Simulation summary

| formula | symmetry | case | theory | remark | result | measured |
|---|---|---|---|---|---|---|
| Ag7Cu | Fm-3m, No. 225 | - | SevenNet-0 (machine-learned potential) | - | formation energy 0.04 eV per atom | - |
| HoCsSe2 | R-3m | - | r²SCAN+SOC | - | hole mass (harmonic mean over directions) 0.416 m_e; largest spin moment on one atom 3.760 μB; largest orbital moment on one atom, in size 0.988 μB | - |
| V4CrS4 | I4/m | - | r2SCAN | - | density of states within about 0.2 eV of the Fermi level 0.569 states/eV per atom | - |
| WIrNi2 | I4/mmm, No. 139 | fixed WCoNi2 cell | r2SCAN | - | mean distance to the nearest neighbour 2.478 Å; mean distance from the Ir site to its 12 nearest neighbours 2.534 Å | - |
| TiSe2 | R-3m, No. 166 | pressure: 4 GPa | rev-vdW-DF2 | - | calculated band gap 0.00 eV | TiSe2 (P-3m1) at ambient pressure: band gap = 0.07 eV |
| BaRhIrSn2 | P4/nmm, No. 129 | - | LDA | doubtful: the k-mesh, or the interpolation on it, may be too coarse | density of states within about 0.2 eV of the Fermi level 0.679 states/eV per atom | - |
| anatase-type ZrO2 | - | - | HSE06@PBE | - | calculated smallest direct gap 6.095 eV | ZrO2 (monoclinic, P21/c): smallest direct gap = 5.3 eV (electron energy loss spectroscopy) |
| ReRu4Co3 | Cmm2, No. 35 | pressure: 1.5 GPa | PBEsol | - | density of states within about 0.2 eV of the Fermi level 1.159 states/eV per atom; spin polarisation near the Fermi level 0.21 %; largest spin moment on one atom 0.473 μB | - |
| AuRh7 | Fm-3m, No. 225 | +2.4% strain along [110], no Poisson relaxation | LDA | - | density of states within about 0.2 eV of the Fermi level 1.750 states/eV per atom | - |
| Ge3S2Te4 | P3m1 | on the lattice of Hf3S2Te4 | HSE06+D3(BJ) | - | calculated band gap 0.00 eV | - |
| pyrite-type SiN2 | - | (001) in-plane biaxial strain of -1.2% | PBEsol | - | electron effective mass 0.66 electron masses | - |
| Mn3Ge | Pm-3m, No. 221 | +1.5% [001] uniaxial strain | PBEsol | - | volume 11.6 Å³ per atom | - |
| SrAuPb2Ge | I4mm | - | r2SCAN | - | formation energy -0.37 eV per atom | - |
| Sc2MnAgC | P4/mmm, No. 123 | shear strain of +2.25% between the [001] and [110] directions | PBEsol+DMFT | - | calculated band gap 0.00 eV | - |
| Pb2Sn2S3Te | Pmm2, No. 25 | -1.2% [100] uniaxial strain | PET-OMat-S (machine-learned potential) | - | volume 28.4 Å³ per atom | - |
| CeSn | I41/amd, No. 141 | - | PBEsol | - | lattice constant a 4.515 Å; lattice constant c 10.34 Å; density 8.158 g/cm³; mean distance to the nearest neighbour 3.192 Å; shortest distance from Sn to another atom 3.192 Å | - |
| Ti4CoCu8Al3 | P4/mmm, No. 123 | pressure: 16 GPa | r2SCAN | - | lattice constant a 2.797 Å; lattice constant c 24.93 Å; density 7.149 g/cm³; mean distance to the nearest neighbour 2.474 Å; shortest distance from Co to its first shell of neighbours 2.379 Å; longest distance from Co to its first shell of neighbours 2.379 Å | - |
| CsCl-type PbSe | - | - | HSE06 | - | mean Fermi velocity 5.137 10⁵ m/s | - |
| InSbSeTe2 | R3m, No. 160 | - | r²SCAN+D3(BJ) | - | energy relative to the R-3m order with 33% unlike pairs -4.840 meV/atom | - |
| PdAuCu3 | C2/c, No. 15 | shear strain of +4.5% between the [010] and [100] directions | EAM (force field) | - | energy relative to the unstrained cell 3.703 meV/atom; shear stress 1.960 GPa | - |
| Mg2V2O7 | P-1 | - | r2SCAN | doubtful | electron effective mass 6.30 electron masses | - |
| CoAg2Cu | P4/mmm, No. 123 | fixed CoPt2Cu cell | LDA | - | density of states within about 0.2 eV of the Fermi level 0.964 states/eV per atom; spin polarisation near the Fermi level -72.66 %; largest spin moment on one atom 1.597 μB | - |
| C4H15B11Br6Sn | P-1, No. 2 | - | HSE06+D3 | - | volume 13.8 Å³ per atom | - |
| Ti3N2 | R-3c, No. 167 | - | MACE-MPA-0 (machine-learned potential) | - | volume 11.2 Å³ per atom | - |